Computed values

1. Cd3MgS2Se2 (R-3m): MACE-MPA-0 (machine-learned potential) volume 22 A^3/atom
2. In3BSb4 (P4/mmm): PET-MAD-S 1.6 (machine-learned potential) (remark: without LO-TO splitting) maximum zone-center phonon frequency (no LO-TO splitting) 585 cm^-1
3. HfO2 (Fm-3m), with the lattice vectors of NpO2: HSE theoretical lowest direct bandgap 4.783 eV [expt.: unstrained HfO2 (monoclinic, P21/c): smallest direct gap = 5.61 eV (powder, 300 K, diffuse reflectance)]
4. Ga2TeSe (P-3m1), P-3m1 order with 17% unlike pairs: MACE-MPA-0+D3(BJ) (machine-learned potential) formation energy -0.4 eV per atom
5. MgCdCoAs2O8 (P1): r2SCANh theoretical band gap 2.6 eV
6. WCrPd6 (Pmm2), with the lattice vectors of WCrNi6: GGA-PBEsol theoretical band gap 0.0 eV
7. C8H14O6Te2 (P-1): HSE06+D3 volume 10 A^3/atom
8. WMoSSe3 (P21/m), under 1.5 GPa: r2SCAN+D3(BJ) volume 19 A^3/atom